crystal & space group & case & functional & remark & result & experiment \\
\hline
H₄SnNBr₃ & R3 & - & GGA-PBEsol & - & CBM effective mass 0.33 m_0 & - \\
Ag₂Se & Cmcm & - & GGA-PBEsol & - & harmonic average of the effective mass of holes over crystal directions 0.263 m_0; arithmetic mean of the Voigt and Reuss shear moduli 9.66 GPa; VRH-averaged elastic modulus E 26.08 GPa; Poisson's ratio (Hill) 0.350; longitudinal sound speed in the polycrystalline material 2.359 km s⁻¹ & Ag2Se (P212121): hole mass = 0.54 m_e \\
Cs₂TaI₆ & P3̄m1 & - & r2SCAN meta-GGA & - & mean atomic volume 44 Å3/atom & - \\
β-FeSi₂ & - & -3% biaxial strain parallel to (010) & HSE06 hybrid DFT & - & calculated band gap 1.7 eV & unstrained FeSi2 (β, Cmce): band gap = 0.89 eV (direct, optical absorption) \\
CHN₅O₃ & Cc & uniaxial [001] strain of -1.6% & rVV10 & - & calculated direct band gap 2.995 eV & - \\
ordered Sc₂Se₁.₅Te₁.₅ & R3̄m & - & HSE06+D3(BJ) & - & calculated direct band gap 1.868 eV & - \\
Hf2CoAl3 & P63/mmc & - & LDA (VWN) & - & total magnetic moment per atom 0.0 Bohr magnetons per atom & - \\
Sb₂O₃ & R3̄c & - & PBE0 & - & calculated band gap 3.8 eV & Sb2O3 (Fd-3m): optical gap = 4.0 eV (roughly, for indirect transitions, at an unstated temperature, by optical measurements) \\
TaTi3V6W2 & R-3m & R-3m order with 50% unlike pairs & GGA-PBEsol & - & formation energy 0.0 eV per atom & - \\
rock-salt SnS & Fm-3m & - & GGA-PBEsol & - & mean atomic volume 24 Å3/atom & volume = 24.39 Å³/atom (diffraction) \\
KRuO₃ & P2₁/c & +1% biaxial strain parallel to (001) & GGA-PBEsol & doubtful: two programs disagree under PBEsol & max. atomic spin moment m_s 0.457 μB; strain-induced change in total energy 2.469 meV per atom & - \\
Pd₆PTe₂ & I4mm & - & GGA-PBEsol & without LO-TO splitting & highest-frequency Γ mode without LO–TO splitting 222 1/cm & - \\
Sr3Mg2Ag2Bi4 & P-3m1 & - & DFT-LDA & doubtful: it includes the strain energy of another functional's geometry & formation energy -0.6 eV per atom & - \\
Ba3Hg4Ge2 & C2/m & - & GGA-PBEsol & - & near-Fermi-level density of states (DOS, window half-width ≈ 0.2 eV) 0.431 states/eV per atom & - \\
RuCo₆Ag₃ & P3m1 & uniaxial [11̄00] strain of +3.6% & HSE06 hybrid DFT & - & near-Fermi-level density of states (DOS, window half-width ≈ 0.2 eV) 0.319 states/eV per atom; spin polarisation of the electronic states near the Fermi level -25.15 %; max. atomic spin moment m_s 2.379 μB & - \\
Zn₄Mg₃Se₃Te₄ & R3m & - & HSE06 hybrid DFT & - & calculated direct band gap 1.492 eV & - \\
HfPd₂Cu & P4/mmm & - & PET-MAD-S 1.6 (machine-learned potential) & without LO-TO splitting & highest-frequency Γ mode without LO–TO splitting 210 1/cm & - \\
MnRhNiAl & Pmmm & - & PBEsol+SOC & - & calculated band gap 0.0 eV & - \\
YAuGa & C2/m & - & r2SCAN meta-GGA & - & θ_D from elastic constants 281.6 K & - \\
Cd2Sn2SSeTe2 & R3m & on the lattice of Sn2Pb2SSeTe2 & GGA-PBEsol & - & near-Fermi-level density of states (DOS, window half-width ≈ 0.2 eV) 0.114 states/eV per atom & - \\
MnPt5Zn4 & P4/mmm & - & rVV10 & - & atomic orbital magnetic moment (most magnetic element) 0.058 μB; Poisson's ratio (Hill) 0.337; longitudinal sound speed in the polycrystalline material 4.154 km s⁻¹; S-wave velocity of the polycrystalline material 2.058 km s⁻¹; θ_D from elastic constants 278.8 K & - \\
InAlO₃ & R3c & - & HSE06 hybrid DFT & - & calculated band gap 4.1 eV & - \\
Hf₂TiW₃C₂ & P3m1 & +0.75% biaxial strain parallel to (0001) & SCAN+rVV10 & - & near-Fermi-level density of states (DOS, window half-width ≈ 0.2 eV) 0.896 states/eV per atom & - \\
Cd₅Mg₂Te₇ & R3m & uniaxial [0001] strain of -1.6% & GGA-PBEsol & - & harmonic average of the effective mass of holes over crystal directions 0.230 m_0; strain-induced change in total energy 1.313 meV per atom; uniaxial stress (tension positive) -0.749 GPa & - \\